Computed values

When L12 Pt<sub>3</sub>Sn (+2% uniaxial deformation along [111]) is calculated with r2SCAN-L, the mean atomic volume is 17 A^3/atom. As measured, unstrained Pt3Sn (Pm-3m) has a volume of 16.00 Å³/atom (diffraction).

When Fe2MnPd (Fm-3m) (at 10 GPa) is calculated with PBEsol+SOC, the total magnetic moment per atom is 1.9 μB/atom.

We ran HSE on MgCdTe2 (P-4m2) and found that its theoretical lowest direct band-gap energy E<sub>dir</sub> is 2.272 eV, its G<sub>Hill</sub> is 14.14 GPa, its aggregate Young's modulus Y (VRH) is 37.79 GPa, its C<sub>11</sub> is 61.48 GPa, its C<sub>12</sub> is 21.96 GPa and its C<sub>13</sub> is 32.61 GPa.

When Y<sub>2</sub>Co<sub>5</sub>P<sub>2</sub> (P4/mmm) is calculated with GGA-PBEsol, the enthalpy of formation is -0.6 eV atom⁻¹.